Computed values

MoIrCuAl₆ (Cm), Li-on-Cu substitution, 1 out of 4 by DFT (LDA) -> energy of substitution 1.15 eV
ScHO₂ (Cmc2₁), N-on-O substitution (3-fold site), doped with 25% nitrogen by DFT (LDA) -> calculated largest energy gap near the Fermi level 3.296 eV, calculated energy of the lowest unoccupied state relative to the highest occupied state 0.000 eV
L12 LaPb3 (Pm-3m) by PET-OMAD-S (machine-learned potential) -> ΔEf -0.37 eV/atom; vs experiment: formation enthalpy -229.3 kJ/mol (300 K, direct isoperibol calorimetry)
fluorite-type Al₂Cu, (110) face, t_film = 8.1 Å by PET-OMAD-S (machine-learned potential) -> surface energy γ 1.42 J/m²
cubic TiC, (110) face, t_film = 12.3 Å by DFT-PBE -> mean distance to the closest neighbouring atom 2.114 Å, height difference between the highest and lowest nuclei in the film 10.70 Å, shortest interatomic distance 2.031 Å
HfNiSi₂ (Pmn2₁) by PET-OMat-S (machine-learned potential) -> bulk modulus K 146 GPa
ordered Na₀.₇₅Li₀.₂₅F (Pm3̄m) by DFT-PBEsol (remark: doubtful: the cell and its end members may not have kept one structure) -> energy relative to the composition-weighted average of LiF and NaF in their Fm3̄m forms 48.84 meV atom⁻¹
MnCoS₂ (P3̄m1), (101̄0) face, t_film = 11.3 Å by DFT-PBE (remark: doubtful) -> net magnetization 0.52 μB per atom
δ′-Ti2N (I41/amd), (001) surface, 4.4 Å film by DFT-PBE -> surface energy γ 1.71 J/m²
zinc blende AlSb, (110) face, t_film = 6.5 Å by LAK -> valence band maximum below the vacuum level 5.14 eV; vs experiment: ionisation energy 5.22 eV (single crystal, (110) face, 2e+17 carriers per cm³, 300 K, p-type, photoemission threshold)
CSi3 (Fmm2), (100) surface, 6.8 Å film by PET-OMat-S (machine-learned potential) -> surface energy γ 1.23 J/m²
rhombohedral GeSe, 2D sheet, 5 monolayers by rev-vdW-DF2 -> cleaving energy 1.00 J/m²
CrTiN₂ (P4/mmm), Mn-on-Cr substitution, 1 out of 8 by DFT-PBEsol -> a 2.939 Å, c 4.134 Å, average distance from the dopant site to its 6 nearest neighbors 2.080 Å, volumetric strain based on volume per atom -0.092 %
ordered ThAs₀.₇₅P₀.₂₅ (Im3̄m) by DFT-PBEsol -> transverse acoustic velocity vT in polycrystalline form 2.110 km s⁻¹, Debye temperature ΘD from the average sound velocity 247.2 K
FeVSi₂ (P2₁), (100) face, t_film = 13.7 Å by DFT-PBE (remark: doubtful) -> work function φ 3.71 eV
HfWN₂O₂ (Pc) by DFT-PBEsol -> Debye temperature ΘD from the average sound velocity 495.4 K